r²SCAN+D3(BJ) predicts that Ag8Ge [I4/mmm] has a calculated Eg of 0.00 eV. GW (G0W0@r²SCAN) gives Ag2SrCdCl6 [R3] a calculated Eg of 4.38 eV. r2SCAN predicts that InGa5NPSb4 [Pmm2] has a calculated Eg of 0.00 eV. HSE12s+SOC gives MgNb2O6 [C2/m] (remark: doubtful: the cells may differ in a second way, such as a distortion that only some of them made, so their differences needn't come from the stated change) a calculated Eg of 5.94 eV. As measured, MgNb2O6 (Pbcn) has an optical gap of 4.2 eV (single crystal, 15 K, optical absorption edge). HSE06 gives ReSSe [P-3m1] a calculated Eg of 0.00 eV. In experiments on ReSSe (alloy, P-1), the optical gap is 1.39 eV (exciton peak in optical absorption). r2SCAN predicts that LaInOSe2 [P4/nmm] has a calculated Eg of 1.18 eV. HISS+SOC predicts that SrMg2InSn [I4mm] has a calculated Eg of 0.00 eV. PBEsol gives Sr2HfSnO6 [C2/m] a calculated Eg of 4.11 eV. WC predicts that Ba3Ag2Cd2As4 [P-3m1] has a calculated Eg of 0.00 eV. HSE06 gives Cu2GaAlO4 [P-3m1] (at 12 GPa) a calculated Eg of 3.16 eV. When CuAl0.5Ga0.5O2 (alloy, R-3m) at ambient pressure is measured, the band gap is 2.84 eV (optical absorption). HISS predicts that HfGe2 [Cmcm] (under biaxial strain of -1.5% in the (001) plane) has a calculated Eg of 0.00 eV. When unstrained HfGe2 (Cmcm) is measured, the band gap is 0 eV (a metal, no gap). PBEsol predicts that ordered Hg0.4Cd0.6 [C2/m] has a calculated Eg of 0.00 eV.